Computed values

Calculations on CdZn4Se5 [R3m] (-1% biaxial strain in the (0001) plane) with MACE-MPA-0 (machine-learned potential) yield a volume of 25 Å³/atom.

With PBEsol, we obtain for TaNbSi4 [P2] a volume of 14 Å³/atom.

With BLYP, we obtain for YGaS3 [R3c, no. 161] (under 0.5 GPa) a volume of 26 Å³/atom.

Calculations on Cd5ZnS6 [Cm, no. 8] with Stillinger-Weber (force field) yield a volume of 24 Å³/atom.

With PBE+D3(BJ), we obtain for Zn4S3Te [Cm, no. 8] (under 4 GPa) a volume of 20 Å³/atom.

With PBEsol, we obtain for MgBiVO5 [P21/c, no. 14] ((001) in-plane biaxial strain of +2.4%) a volume of 14 Å³/atom.

Calculations on ZnAl2GeO6 [P-6m2, no. 187] (under 1.5 GPa) with LDA yield a volume of 10 Å³/atom.

With PET-MAD-S 1.6 (machine-learned potential), we obtain for Ta2O5 [Cmmm, no. 65] ((010) in-plane biaxial strain of +1.2%) a volume of 14 Å³/atom. Experiment gives unstrained Ta2O5 (Pmmm) a volume of 12.73 Å³/atom (diffraction).

With PBE+U, we obtain for LiNi2BiO4 [C2/m] a volume of 13 Å³/atom.

With PBE, we obtain for In2PAs [P-4m2, no. 115] a volume of 28 Å³/atom.

Calculations on CdMgSSe [P3m1] with PBE yield a volume of 26 Å³/atom.

With Tersoff (force field), we obtain for 4H-Ge a volume of 23 Å³/atom. Experiment gives Ge (Fd-3m) a volume of 22.63 Å³/atom (298 K, diffraction).

Calculations on Zr6CN3 [R3, no. 146] with PBE yield a volume of 15 Å³/atom.

Calculations on Sn4S5Se3 [Cm, no. 8] ((001) in-plane biaxial strain of -1%) with PBEsol yield a volume of 24 Å³/atom.

With r2SCAN, we obtain for B4N3As [Cm, no. 8] a volume of 8 Å³/atom.

With PBEsol, we obtain for YNbO4 [I-4m2, no. 119] ((100) in-plane biaxial strain of -1.2%) a volume of 14 Å³/atom. Experiment gives unstrained YNbO4 (C2/c) a volume of 12.36 Å³/atom (diffraction).